Direct gap: calculated and measured

WS2 (P63/mmc): expt.: 1.97 eV (smallest direct gap, roughly, as the A exciton's energy, at an unstated temperature, by spectroscopic ellipsometry, on exfoliated multilayer flakes); 1.97 eV (smallest direct gap, spectroscopic ellipsometry) | calculated: DFT-LDA 1.81 eV; HSE06 hybrid DFT 2.35 eV; r2SCAN meta-GGA 1.96 eV; GGA-PBEsol 1.82 eV; GGA-PBE 1.85 eV
rock-salt YN (Fm-3m): expt.: 1.45 eV (smallest direct gap, powder, optical absorption edge) | calculated: HSE06 hybrid DFT 1.55 eV; GW (G₀W₀@LDA) 1.26 eV; GW (G₀W₀@HSE06) 1.63 eV; r2SCAN meta-GGA 0.98 eV; GGA-PBEsol 0.45 eV
CsCl-type TlBr: expt.: 3.05 eV (smallest direct gap, optical); 3.02 eV (smallest direct gap, CsCl structure, 4.2 K, X6+ to X6-); 3.02 eV (smallest direct gap) | calculated: GW (G₀W₀@PBE) 3.10 eV; GW (G₀W₀@HSE06) 3.48 eV; PBE0 2.97 eV; GGA-PBE 1.99 eV; HSE06 hybrid DFT 2.59 eV
SnSe (Pnma): expt.: 1.07 eV (smallest direct gap, orthorhombic (GeS-type, Pnma), single crystal, 20 K, photoreflectance); 1.05 eV (smallest direct gap, orthorhombic layered Pmcn, 300 K, polarised white-light reflection/transmission) | calculated: HSE06 hybrid DFT 0.64 eV; HSE06+D3 0.87 eV
zinc-blende AlP (F-43m): expt.: 3.6 eV (smallest direct gap, 298 K, at zone centre); 3.63 eV (smallest direct gap, zincblende, at zone centre, extrapolated to 0 K) | calculated: mBJ 4.18 eV; GGA-PBE 3.09 eV; GW (G₀W₀@PBEsol) 4.14 eV; GW (G₀W₀@r2SCAN) 4.49 eV; r2SCAN meta-GGA 3.91 eV
Ca2ZnN2 (I4/mmm): expt.: 1.9 eV (smallest direct gap, crystalline Ca2ZnN2, powder) | calculated: DFT-LDA 1.01 eV; GW (G₀W₀@PBE) 1.97 eV; GGA-PBE 1.01 eV; HSE06 hybrid DFT 1.97 eV; GGA-PBEsol 1.01 eV
stibnite Sb2S3 (Pnma): expt.: 1.72 eV (smallest direct gap, single crystal, direct, optical absorption) | calculated: GGA-PBEsol 1.20 eV; GGA-PBE 1.36 eV; r2SCAN meta-GGA 1.63 eV; PBE0 2.70 eV; HSE06 hybrid DFT 1.96 eV
Li2ZrO3 (C2/c): expt.: 5.5 eV (smallest direct gap, powder, UV-vis diffuse reflectance) | calculated: CAM-B3LYP 9.60 eV; HSE06 hybrid DFT 6.38 eV; rev-vdW-DF2 4.76 eV; GGA-PBEsol 4.74 eV; LMBJ 6.02 eV